Simulation summary

monoclinic Bi₂HgSe₂Cl₄ (C2/m, monoclinic) / DFT-HSE06 / theoretical minimum direct energy gap 3.07 eV
cotunnite-type PbBr2 (Pnma) / r²SCAN+rVV10 / atomic volume 30.3 Å³/atom [experimental value: volume = 30.32 Å³/atom (diffraction)]
Ga4P4Se3S13 (P1) / HSE06+D3 / atomic volume 22.7 Å³/atom
monoclinic Sr₈Al₁₂O₂₁Te₂ (Cm, monoclinic) / r²SCAN with independent particles and HSE06's gap, at long wavelengths / Δn(ω→0) in the IPA 0.033 / static refractive index in the independent-particle approximation 1.81